Simulation summary

[BEEF-vdW] Co3CuAl4 in P4/mmm, (110) surface, 6.0 Å film (remark: doubtful: it includes the strain energy of another functional's geometry): surface energy σ = 2.00 J/m²
[HSE06] Co2Pt2Ni3(100) in C2/m, #12, thickness t = 12.0 Å (remark: doubtful: the cells may be in different spin or electronic states, so their differences needn't come from the stated change): workfunction = 4.24 eV
[PET-OMat-S (machine-learned potential)] In2SnS in I-42d: frequency of the lowest Γ-point optical mode (negative values denote imaginary frequencies) = 33.31 cm⁻¹
[PET-MAD-S 1.6 (machine-learned potential)] Nb2W3Mo4 in P-3m1, #164: mean atomic volume = 16.2 Å^3/atom
[PBEsol+DMFT] rock salt indium phosphide in Fm-3m, #225, Fe-on-In substitution (FeIn), 6.25% Fe doping: largest persistent d-electron local moment in the paramagnet = 0.581 μ_B, largest instantaneous d-electron local moment = 1.756 μ_B
[r2SCAN] SrMgAlSi3 in P3m1, #156: theoretical band gap = 0.00 eV
[mBEEF] monoclinic magnesium tungstate, Si-on-W substitution (SiW), substitution level 1/4: net spin magnetisation per cell = 2 μ_B, maximum local spin moment = 0.645 μ_B
[r²SCAN+SOC] Cu8Sb in I4/mmm, #139, neutral B interstitial (B_{i}), 27-atom simulation cell: density of electronic states g(E) within roughly 0.4 eV on either side of the Fermi level = 0.297 states/eV per atom
[r2SCAN] WCo5Pt6 in Cmmm, #65: a-axis lattice constant = 3.800 Å, unit-cell edge length b = 11.42 Å, cell length c = 7.586 Å, mass density = 16.64 g/cm³, average distance from each atom to its closest neighbor = 2.670 Å, shortest nearest-neighbor distance = 2.659 Å
[DSH+SOC] Pb4Cd2Te3Se3 in C2, #5: theoretical band gap = 0.49 eV
[r2SCAN] Fr2ScInCl6 in Fm-3m, #225, neutral Cl vacancy (VCl), 30-atom simulation cell: net spin magnetisation per cell = 1.001 μ_B, maximum local spin moment = 0.237 μ_B
[HSE06] Ta4RhCo(101) in P4/mcc, #124, thickness t = 3.9 Å: density of electronic states g(E) within roughly 0.2 eV on either side of the Fermi level = 0.564 states/eV per atom
[PBEsol] BaAg2Ge2(100) in I4/mmm, #139, thickness t = 6.8 Å: surface energy σ = 0.90 J/m²
[N12] Ti2IrSi2 in P4/mbm: formation energy from the elements = -1.12 eV per atom
[PBEsol] La5Ag3 in P4/mmm, #123, Y-on-La substitution (YLa) (next to 8 Ag and 6 La), substitution level 1/20: density of electronic states g(E) within roughly 0.4 eV on either side of the Fermi level = 1.154 states/eV per atom
[PBEsol] Sc3In3Ga2N8 in C2/m, #12, neutral In antisite on the Sc site (InSc) (site 2 of 2), 48-atom supercell, referenced to the pure elements: energy of formation = 4.40 eV
[N12] NiSb2 in Pa-3, neutral B interstitial, 24-atom cell: density of electronic states g(E) within roughly 0.4 eV on either side of the Fermi level = 0.416 states/eV per atom
[PBEsol] Cs3Ag2Cl3Br2 in I4/mmm: directionally averaged hole effective mass (harmonic mean) = 0.892 m_e
[HSEsol+SOC] CaIrGaSn(010) in Cmc21, #36, thickness t = 10.5 Å: workfunction = 3.02 eV
[HSEsol] Ti2In5(100) in P4/mbm, #127, thickness t = 14.9 Å: theoretical band gap = 0.00 eV [measured: bulk Ti2In5 (P4/mbm): band gap 0 eV (metallic, no gap)]
[r2SCAN] VW2Cr3(110) in P4/mmm, #123, thickness t = 6.3 Å: average distance from each atom to its closest neighbor = 2.509 Å, geometric slab thickness excluding atomic radii = 4.174 Å, shortest nearest-neighbor distance = 2.473 Å
[HISS+SOC] ScHfIrPd(110) in F-43m, #216, thickness t = 4.6 Å: theoretical band gap = 0.00 eV
[r²SCAN+SOC] Mg2Y3Au3Zn(010) in Amm2, #38, thickness t = 19.5 Å (remark: doubtful: it includes the strain energy of another functional's geometry): surface energy σ = 1.37 J/m²
[HSE06] Y6ScGaN8 in R-3m, #166, neutral N vacancy (VN) (site 4 of 4), 48-atom supercell, referenced to the pure elements (remark: doubtful: it includes the strain energy of another functional's geometry): energy of formation = 3.71 eV
[HSE06] UI2O8 in P21/c, S substituting for O (site 2 of 4), 1 in 32: theoretical largest energy gap near the Fermi level = 3.050 eV, theoretical gap between the highest occupied and lowest unoccupied levels = 3.050 eV
[TM] Hf2ZrS4Se2, Nb-on-Zr substitution (NbZr) in a sheet, substitution level 1/4: net spin magnetisation per cell = 1 μ_B, maximum local spin moment = 0.558 μ_B
[r2SCAN] W2PdPt5 in C222, #21: mean atomic volume = 15.2 Å^3/atom
[r2SCAN] Mn2ZnO6 in P-31m, #162: frequency of the lowest Γ-point optical mode (negative values denote imaginary frequencies) = 147.7 cm⁻¹
[HSE06] MnNi3Ga, (110)-oriented slab, ca. 8 Å thick, in the ordered crystal's own setting, outermost Ni sites occupied by Pt (remark: doubtful: the cells may differ in a second way, such as a distortion that only some of them made, so their differences needn't come from the stated change): workfunction = 4.43 eV
[PBEsol+DMFT] Fe5Co2Pd2Ni in P4/mmm, #123, Mn-on-Fe substitution (MnFe) (next to 4 Co, 4 Fe and 4 Pd), 20% Mn doping: largest persistent d-electron local moment in the paramagnet = 3.649 μ_B, largest instantaneous d-electron local moment = 3.787 μ_B
[HSEsol] SiBiTe3 in P-31m, #162, free-standing 2D crystal, thickness 1 layer: theoretical band gap = 1.91 eV [measured: bulk SiBiTe3 (R-3): band gap 0.25 eV (infrared absorption edge)]
[HISS] CoCrAs2 in Pmn21, #31: magnetization M = 0.88 Bohr magnetons per atom